compound & space group & functional & remark & formation energy [eV/atom] & observed \\
\hline
trigonal In$_3$Ga$_2$AlN$_6$ & P3m1 & PET-OMAD-S (machine-learned potential) & - & -0.4 & - \\
trigonal GaIn$_2$PAs$_2$ & P3m1 & PET-OMAD-S (machine-learned potential) & - & -0.2 & - \\
monoclinic FeCrSiGe & P2$_1$ & MACE-MPA-0 (machine-learned potential) & - & -0.2 & - \\
hexagonal HfNi$_6$Ge$_3$Si$_3$ & P$\bar{6}$m2 & GGA-PBE & doubtful: it includes the strain energy of another functional's geometry & -0.4 & - \\
rhombohedral CdSiO$_3$ & R32 & GGA-PBEsol & - & -1.9 & CdSiO3 (monoclinic, P21/c): formation enthalpy -1189 kJ/mol (298 K) \\
orthorhombic Ca$_2$BiTaO$_6$ & Pmm2 & GGA-PBE & doubtful: it includes the strain energy of another functional's geometry & -2.4 & - \\
tetragonal Ca$_2$SbTaO$_6$ & I4/m & r2SCAN meta-GGA & doubtful: it includes the strain energy of another functional's geometry & -2.6 & - \\
tetragonal SrAuSi$_3$ & I4mm & PET-MAD-S 1.6 (machine-learned potential) & - & -0.4 & - \\
tetragonal Mg$_2$Co$_3$Fe$_3$C$_2$ & P$\bar{4}$m2 & GGA-PBEsol & - & -0.1 & - \\
hexagonal WRu$_3$ & P6$_3$/mmc & PET-OMat-S (machine-learned potential) & - & -0.1 & - \\
orthorhombic Ta$_3$AlC$_4$ & Cmmm & BLYP & - & -0.5 & - \\
orthorhombic GaAlPSb & Pmm2 & GGA-PBE & - & -0.3 & - \\
isoferroplatinum (Pt$_3$Fe) & - & DFT-LDA & not the ground state & -0.1 & formation enthalpy -82.6 kJ/mol (give or take 0.024) \\
monoclinic In$_5$P$_3$As$_2$ & Cm & r2SCAN meta-GGA & - & -0.4 & - \\
orthorhombic Zr$_2$SnGeO$_8$ & Cmm2 & TPSS & doubtful: it includes the strain energy of another functional's geometry & -2.5 & - \\
hexagonal CoInSn$_2$ & P$\bar{6}$m2 & MACE-MPA-0 (machine-learned potential) & - & 0.0 & - \\
orthorhombic TiAl & Cmcm & r2SCAN meta-GGA & - & -0.4 & TiAl (P4/mmm): formation enthalpy -17.4 kcal/mol (298 K) \\
orthorhombic ScTaO$_4$ & Cmmm & r2SCAN meta-GGA & - & -3.5 & - \\
YInN2 & P3m1 & GGA-PBE & doubtful: it includes the strain energy of another functional's geometry & -0.7 & - \\
monoclinic HfGeSi$_4$N$_8$ & Pm & SevenNet-l3i5+D3(BJ) (machine-learned potential) & - & -1.0 & - \\
monoclinic Ta$_2$W$_3$S$_5$Se$_5$ & Cm & PBE+D3(BJ) & - & -0.9 & - \\
tetragonal RuFe$_2$Pt & P4/mmm & DFT-LDA & doubtful: it includes the strain energy of another functional's geometry & 0.0 & - \\
trigonal WReSe$_2$Te$_2$ & P3m1 & r2SCAN meta-GGA & doubtful: it includes the strain energy of another functional's geometry & -0.1 & - \\
cubic Si$_5$C$_3$ & P$\bar{4}$3m & PET-MAD-S 1.6 (machine-learned potential) & - & 0.1 & - \\
tetragonal SnGeP$_2$ & I$\bar{4}$2d & GGA-PBEsol & - & 0.1 & - \\
tetragonal Ti$_2$MoCo & P4/mmm & GGA-PBEsol & - & -0.3 & - \\
trigonal Sn$_2$Ge$_5$Si & P3m1 & RPBE & doubtful: it includes the strain energy of another functional's geometry & 0.1 & - \\
YOI & P4/nmm & GGA-PBE & doubtful: it includes the strain energy of another functional's geometry & -2.8 & - \\
W2MoGeSi5 & Cm & GGA-PBEsol & - & -0.4 & - \\
orthorhombic CaHfAsBr & Pmm2 & GGA-PBE & doubtful: it includes the strain energy of another functional's geometry & -0.7 & - \\
Sr2SCl2 & Ibam & GGA-PBE & - & -2.2 & - \\
tetragonal SrPbNb$_2$O$_6$ & I$\bar{4}$2m & MACE-MPA-0 (machine-learned potential) & - & -2.5 & - \\